Computed values

crystal & space group & case & functional & V/N [Å^3/atom] & measured \\
\hline
marcasite-type FeSe2 & Pnnm, orthorhombic & +1% biaxial strain in the (010) plane & PET-OMAD-S (machine-learned potential) & 16.1 & unstrained FeSe2 (Pnnm): volume 16.61 Å³/atom (diffraction) \\
weberite Sr2Sb2O7 & - & -0.8% biaxial strain in the (001) plane & MACE-MPA-0 (machine-learned potential) & 13.9 & - \\